Calculated properties

[PBEsol+SOC] NpC6 (P4/mmm, #123) (remark: not the ground state): density of states within about 0.4 eV of the Fermi level = 0.808 states/eV per atom, largest spin moment on one atom = 3.183 μB, largest orbital moment on one atom, in size = 2.566 μB
[MEAM (force field)] MnFe3Ni8 (Fmmm, #69): shear modulus (Hill average) = 74.63 GPa, Young's modulus (Hill average) = 196.5 GPa, Poisson's ratio (Hill average) = 0.317, longitudinal speed of sound in a polycrystal = 5.744 km/s, transverse speed of sound in a polycrystal = 2.975 km/s, elastic Debye temperature = 441.1 K
[BEEF-vdW] ZrAgZn (P-62m, #189), +2.4% shear strain between [0001] and [1-100]: density of states within about 0.2 eV of the Fermi level = 0.854 states/eV per atom, energy relative to the unstrained cell = 1.124 meV/atom, shear stress = 0.852 GPa
[PBEsol] BaNi2Ga5 (Immm, #71): formation energy = -0.47 eV per atom
[r2SCAN] sodium bismuth titanate (C2/m, #12): shear modulus (Hill average) = 39.36 GPa, Young's modulus (Hill average) = 99.88 GPa, energy relative to the C2/c structure = 15.01 meV/atom, Poisson's ratio (Hill average) = 0.269, longitudinal speed of sound in a polycrystal = 5.197 km/s
[LDA] WReS2Te2 (Cm, #8): volume = 20.7 Å³ per atom
[vdW-DF-cx] HfZr3Se12 (Cm): calculated smallest direct gap = 0.576 eV
[r2SCAN] Sr2Cu3O5 (Immm, #71): calculated band gap = 0.00 eV
[PBEsol] AgZnNbO4 (I-4, #82), -1.5% biaxial strain in the (001) plane: energy relative to the unstrained cell = 0.854 meV/atom, mean in-plane stress, positive in tension = -0.497 GPa
[HSE06] AlB2-type ZrB2 (P6/mmm), +2% uniaxial strain along [0001], other dimensions held: calculated band gap = 0.00 eV
[BLYP] IrPb2 (Fm-3m, #225): bulk modulus = 66 GPa
[PET-OMat-S (machine-learned potential)] Ge4Sn3Se2Te5 (R3m, #160): volume = 29.1 Å³ per atom
[HSE06] calcium orthostannate (Pbam, #55): calculated smallest direct gap = 4.582 eV [lab value: band gap 5.05 eV]
[LDA] NiAs-type magnesium sulfide (remark: doubtful: it includes the strain energy of another functional's geometry): formation energy = -1.57 eV per atom [lab value: MgS (Fm-3m): formation enthalpy -346 kJ/mol (298.15 K)]
[PBEsol] AlSbSSe3 (P1, #1): mean electron effective mass = 0.49 electron masses
[rev-vdW-DF2] VPtS4 (Cm), spins up-up-down: largest spin moment on one atom = 0.733 μB, energy relative to the parallel start = 26.35 meV per V atom, density of states within about 0.4 eV of the Fermi level = 0.509 states/eV per atom, spin polarisation near the Fermi level = 12.67 %
[PBEsol] NaBaCdP (P4/nmm): density = 4.557 g/cm³, mean distance to the nearest neighbour = 3.199 Å, lattice constant a = 5.309 Å, lattice constant c = 7.854 Å, mean distance from the P site to its 8 nearest neighbours = 3.120 Å
[PBEsol] Ti3MoRu2 (P4/mmm): density of states within about 0.2 eV of the Fermi level = 0.660 states/eV per atom, shear modulus (Hill average) = 87.97 GPa, Young's modulus (Hill average) = 232.4 GPa, elastic constant C11 = 358.7 GPa, elastic constant C12 = 160.4 GPa, elastic constant C13 = 134.4 GPa
[r2SCAN+D3(BJ)] C6H12N2PdS4 (P-1), at 6 GPa: hole mass (harmonic mean over directions) = 1.915 m_e
[PET-OMat-S (machine-learned potential)] Fe2Pt5Ni2Si (P4/mmm, #123): volume = 13.8 Å³ per atom
[PBEsol] Ta4N5 (I4/m, #87), -1.5% uniaxial strain along [100]: volume = 10.9 Å³ per atom
[r2SCAN] Zr4NiPdGe2Si2 (Cm): density of states within about 0.2 eV of the Fermi level = 0.457 states/eV per atom
[r2SCAN+D3(BJ)] C8H18N2O4 (C2/m, #12), at 2 GPa: volume = 7.2 Å³ per atom [lab value: C8H18N2O4 (C2/m) at ambient pressure: volume 8.38 Å³/atom (298 K, diffraction)]
[MACE-MPA-0 (machine-learned potential)] Sn5Ge3Si4 (P3m1, #156): volume = 27.0 Å³ per atom